Simulation summary

Calculations on orthorhombic Ta2S5 [Cmmm, no. 65] with SCAN yield a calculated bandgap of 0.0 eV.
Calculations on triclinic C9H3BCl4F2N2 [P-1, no. 2] (at 1.5 GPa) with HISS (remark: doubtful) yield a directionally averaged hole effective mass (harmonic mean) of 3.346 mₑ.
Calculations on cubic MgTi2O4 [Fd-3m, no. 227] (-2.4% uniaxial strain along [111]) with PET-OMAD-S (machine-learned potential) yield an average volume per atom of 11 Å³/atom.
Calculations on double perovskite barium manganese tungstate with HSE06 (remark: not the ground state; doubtful: the step to a band edge, which was taken from another method's bands, may not hold here) yield a calculated bandgap of 1.9 eV.
With LDA, we obtain for cubic vanadium mononitride (at 12 GPa) an average volume per atom of 8 Å³/atom. Experimentally, VN (Fm-3m) at ambient pressure has a volume of 8.77 Å³/atom (diffraction).
With PBEsol+U, we obtain for tetragonal Ca2TiO4 [I4/mmm, no. 139] a calculated bandgap of 2.4 eV.
Calculations on rhombohedral zinc telluride [R3m, no. 160] with r2SCAN yield a c13 of 26.05 GPa, a c33 of 99.30 GPa, a c44 of 20.96 GPa, a Poisson's ratio (Hill) of 0.284, a polycrystalline longitudinal elastic wave velocity v_l of 3.844 km s⁻¹ and a polycrystalline transverse sound velocity of 2.109 km s⁻¹. Experimentally, ZnTe (F-43m) has a Poisson's ratio of 0.3 (isotropic average of measured elastic constants) and a longitudinal speed of sound of 3.8 km/s (298 K).
With HSE06+D3(BJ), we obtain for triclinic C22H15F2O6P [P1, no. 1] (remark: doubtful) a m_e* of 6.67 mₑ.
With HSE06, we obtain for trigonal In3AlGa2P3Sb3 [P31m, no. 157] (on the lattice of In3AlGa2As3Sb3) a calculated bandgap of 0.4 eV.
With PBEsol, we obtain for trigonal HgSnZnSe3 [P3m1, no. 156] an average volume per atom of 22 Å³/atom.
Calculations on orthorhombic manganese tetraboride [Pnnm, no. 58] (+1.5% uniaxial strain along [001]) with r2SCAN yield a calculated bandgap of 0.0 eV.
With r2SCAN, we obtain for ZnNi3S4 [P-43m] an E_form of -0.3 eV atom⁻¹.